Calculated properties

At the r2SCAN meta-GGA level, a (101)-oriented surface of tetragonal InY$_{8}$Se$_{4}$ [I4/m, tetragonal] (d$_{slab}$ = 3.8 Å) shows a theoretical band gap of 0.0 eV. At the HSE06 hybrid DFT level, a rhodium-for-cobalt substitution (RhCo) in tetragonal CoCr$_{2}$ [I4/mmm, tetragonal] (1/9 substitution) shows a density of states within about 0.4 eV of the Fermi level of 0.483 states/eV per atom. At the r2SCAN meta-GGA level, the (110) surface of NbCuAl [I4mm] (16.2 Å film) shows a work function of 4.2 eV. As measured, Pt3Nb (P21/m) has a volume of 15.35 Å³/atom (diffraction). At the PET-OMat-S (machine-learned potential) level, orthorhombic Pt$_{3}$Nb [Pmmn, orthorhombic] shows a volume of 16 Å³/atom. According to SevenNet-l3i5+D3(BJ) (machine-learned potential), rhombohedral SnMgSi$_{2}$O$_{6}$ [R3, rhombohedral] has a lowest optical phonon at the zone centre (negative if imaginary) of 144.0 cm⁻¹. At the DFT (PBEsol) level, the (110) surface of Mg3ZnAl [C2/m] (12.5 Å film) shows a work function of 3.8 eV. According to HSE06 hybrid DFT, a (010)-oriented surface of monoclinic InZnCsP$_{2}$ [C2/m, monoclinic] (d$_{slab}$ = 4.2 Å) has an electron affinity of 2.2 eV. According to TASK, a (110)-oriented surface of tetragonal InCrHf$_{2}$ [P4/mmm, tetragonal] (d$_{slab}$ = 4.6 Å) (remark: doubtful: the cells may be in different spin or electronic states, so their differences needn't come from the stated change) has a work function of 4.0 eV. At the r2SCAN meta-GGA level, a (11-20)-oriented surface of rhombohedral Sn$_{6}$AuPd$_{3}$ [R-3m, rhombohedral] (d$_{slab}$ = 4.4 Å) shows a mean distance to the nearest neighbour of 2.695 Å, a distance between the film's outermost nuclei of 2.406 Å and a shortest distance between two atoms of 2.653 Å. According to EAM (force field), the neutral nickel self-interstitial (Ni$_{i}$) in γ-Ni (27-atom host supercell, chemical potentials taken from the elemental phases) has a formation energy of 4.7 eV. According to DFT (PBEsol), a neutral Cu vacancy in NiCuZnAl [P4mm] (32-atom cell) has a density of states within about 0.4 eV of the Fermi level of 0.365 states/eV per atom. At the SevenNet-l3i5 (machine-learned potential) level, monoclinic CrInScF$_{6}$ [C2, monoclinic] shows a lowest optical phonon at the zone centre (negative if imaginary) of 60.29 cm⁻¹. As measured, undoped Lu2O2S (P-3m1) has a band gap of 4.48 eV (powder, diffuse reflectance). At the DFT (PBEsol) level, Cl substituting for O in Lu2O2S [P-3m1] (1 in 12) shows a theoretical widest gap near the Fermi level of 2.883 eV and a theoretical gap between filled and empty levels of 0.000 eV. According to HSE06 hybrid DFT, a (010)-oriented surface of monoclinic CoMo$_{2}$W$_{2}$ [Cm, monoclinic] (d$_{slab}$ = 4.7 Å) has a work function of 3.7 eV. According to DFT (PBEsol), a 2D form of PdGeS$_{3}$ (remark: doubtful: this method may have relaxed the cell to another structure than the given one) has an ionization energy of 6.2 eV. At the DFT (PBEsol) level, Hf3Zr5O4 [Imm2] shows a formation energy of -1.8 eV/atom. At the PBEsol+SOC level, cubic ZnIrMnTi [F-43m, cubic] shows a net magnetic moment of 0.6 μB/atom. Experiment gives undoped PbSe (Fm-3m) a band gap of 0.27 eV (approximate). At the DFT (PBEsol) level, a hafnium-for-lead substitution (HfPb) in clausthalite (PbSe) (doped with 6.25% hafnium) (remark: doubtful: the moment doesn't fit the electron count, so bands are partly filled on this k-mesh) shows a theoretical widest gap near the Fermi level of 0.523 eV and a theoretical gap between filled and empty levels of 0.000 eV. At the DFT (PBEsol) level, a (010)-oriented surface of monoclinic AgSr$_{2}$Ge$_{2}$ [C2/m, monoclinic] (d$_{slab}$ = 9.3 Å) shows a density of states within about 0.2 eV of the Fermi level of 0.535 states/eV per atom. At the HSE06 hybrid DFT level, a platinum-for-palladium substitution (PtPd) (site 1 of 3) in monoclinic Pd$_{4}$La$_{3}$Ca$_{3}$ [C2, monoclinic] (1/12 substitution) (remark: doubtful: it includes the strain energy of another functional's geometry) shows a substitution energy of -0.6 eV. According to r2SCAN meta-GGA, P substituting for O (site 2 of 4) in CaTiGe2O7 [C2] (1 in 21) has a lattice constant a of 6.894 Å, a lattice constant b of 8.532 Å, a lattice constant c of 4.903 Å, a mean distance from the doped site to its nearest neighbour of 2.176 Å and a change in volume per atom of 4.301 %. According to r2SCAN meta-GGA, a (010)-oriented surface of orthorhombic InSc$_{3}$N$_{4}$ [Pmmn, orthorhombic] (d$_{slab}$ = 11.3 Å) has an electron affinity of 2.9 eV. According to DFT (PBEsol), MoPO4F [C2/c] has a net magnetic moment of 0.3 μB/atom. According to r2SCAN+rVV10, Mn3Re3Cd2Ge4 [Cmmm] has a volume of 17 Å³/atom.